First-principles data

## pyrite-type manganese diselenide [Pa-3]
vdW-DF2 results
spin magnetic moment of Mn: 4.15 μ_B
measured: ordered moment = 5 μB (pyrite, for Mn)

## D8₈ Mn5Si3
BLYP results
spin magnetic moment of Mn: 2.74 μ_B
measured: ordered moment = 2.3 μB (for Mn, the largest of the sites' moments)

## hexagonal holmium manganite [P6_3cm]
r²SCAN+U results
remark: 4f moments left out
spin magnetic moment of Mn: 3.27 μ_B
measured: ordered moment = 3.5 μB (hexagonal YMnO3 type, for Mn, neutron diffraction)

## alabandite (manganous sulfide)
HSEsol results
spin magnetic moment of Mn: 4.38 μ_B
measured: ordered moment = 5 μB (α, for Mn, 4.2 K)

## Mn5Si3O12 [Ia-3d]
r²SCAN+D4 results
spin magnetic moment of Mn: 4.36 μ_B

## caesium manganese bromide [P6_3/mmc]
GGA-PBEsol results
spin magnetic moment of Mn: 4.29 μ_B
measured: ordered moment = 3.3 μB (for Mn, neutron diffraction)

## MnKCs2F6 [Fm-3m]
RPBE results
spin magnetic moment of Mn: 3.22 μ_B

## manganese bismuth telluride [R-3m]
rev-vdW-DF2 results
spin magnetic moment of Mn: 4.21 μ_B
measured: ordered moment = 4.04 μB (for Mn, 10 K, neutron powder diffraction)

## marokite (Mn2CaO4)
LAK results
spin magnetic moment of Mn: 3.27 μ_B
measured: ordered moment = 3.6 μB (orthorhombic, for Mn, 4.2 K)

## perovskite sodium trifluoromanganate
vdW-DF3-opt2 results
spin magnetic moment of Mn: 4.12 μ_B

## FeB-type manganese monoboride [Pnma]
revTPSS results
spin magnetic moment of Mn: 1.82 μ_B

## La4Cu6MnS10 [P-1]
rev-vdW-DF2 results
spin magnetic moment of Mn: 4.13 μ_B

## Mn3B4 [Immm]
MS2 results
spin magnetic moment of Mn: 2.07 μ_B
measured: ordered moment = 0.44 μB (powder, for Mn, Mn at 4(g) site, neutron diffraction)

## hexagonal lutetium manganite [P6_3cm]
BEEF-vdW results
spin magnetic moment of Mn: 3.14 μ_B
measured: ordered moment = 3.7 μB (hexagonal YMnO3 type, for Mn, neutron diffraction)

## barium manganese tetrafluoride [Cmc2_1]
PBE+U results
spin magnetic moment of Mn: 4.21 μ_B
measured: ordered moment = 4.8 μB (for Mn, neutron diffraction)

## ZnMn2As2 [P-3m1], at the r2SCAN geometry
r²SCAN with its own U and V results
spin magnetic moment of Mn: 4.37 μ_B

## hauerite (MnS2) [Pa-3]
vdW-DF-cx results
spin magnetic moment of Mn: 1.04 μ_B
measured: ordered moment = 5 μB (pyrite, for Mn)

## manganese(II) aluminate spinel [Fd-3m]
r²SCAN+D3 results
remark: D3 may have made this false
spin magnetic moment of Mn: 3.94 μ_B
measured: ordered moment = 3.3 μB (spinel, for Mn, neutron diffraction)

## α-manganic oxide [Pbca]
vdW-DF2 results
spin magnetic moment of Mn: 3.27 μ_B
measured: ordered moment = 3.1 μB (for Mn, 2 K, neutron powder diffraction)

## tetragonal dimanganese antimonide
r²SCAN+rVV10 results
spin magnetic moment of Mn: 4.19 μ_B
measured: ordered moment = 3.87 μB (Cu2Sb type, for Mn, M(II) site)

## rock-salt MnO [Fm-3m]
RPBE results
spin magnetic moment of Mn: 4.11 μ_B
measured: ordered moment = 5 μB (for Mn, neutron diffraction)

## calcite-type manganous carbonate
optB88-vdW results
spin magnetic moment of Mn: 4.17 μ_B
measured: ordered moment = 5 μB (calcite, for Mn)

## L12 IrMn3
BLYP results
spin magnetic moment of Mn: 2.79 μ_B
measured: ordered moment = 2.6 μB (L12 (AuCu3 type), for Mn)

## manganese thiophosphate [C2/m]
RPBE results
remark: it relaxed far from the starting structure
spin magnetic moment of Mn: 4.28 μ_B
measured: ordered moment = 4.43 μB (for Mn, by neutron diffraction)

## spinel manganese thiochromite
HSEsol results
spin magnetic moment of Mn: 4.25 μ_B
spin magnetic moment of Cr: 2.90 μ_B
measured: ordered moment = 4.7 μB (for Mn, at 4.2 K, by neutron diffraction), ordered moment = 3 μB (powder, for Cr, 4.2 K, neutron diffraction)

## manganous iodide [P-3m1]
r²SCAN results
spin magnetic moment of Mn: 4.55 μ_B
measured: ordered moment = 4.6 μB (hexagonal, for Mn, neutron diffraction)

## manganese selenophosphate [R-3]
PBE+U results
spin magnetic moment of Mn: 4.53 μ_B
measured: ordered moment = 4.67 μB (for Mn, give or take 0.15, at 15 K, by neutron total scattering, on a powder)

## Al2Mn3Si3O12 [Ia-3d]
RPBE results
spin magnetic moment of Mn: 4.29 μ_B

## wolframite-type manganese tungsten oxide
GGA-PBEsol results
spin magnetic moment of Mn: 3.83 μ_B
measured: ordered moment = 4.6 μB (for Mn, at a low temperature, by neutron powder diffraction, on a polycrystal)

## hausmannite (manganomanganic oxide)
vdW-DF-cx results
spin magnetic moment of Mn: 3.69 μ_B
measured: ordered moment = 3.17 μB (hausmannite, for Mn, 29 K, octahedral B' site)

## L21 MnRu2Si
vdW-DF3-opt2 results
spin magnetic moment of Mn: 2.90 μ_B

## Mn2BaP2 [I4/mmm]
HSEsol results
spin magnetic moment of Mn: 4.01 μ_B
measured: ordered moment = 4.2 μB (ThCr2Si2-type tetragonal, powder, for Mn, neutron diffraction)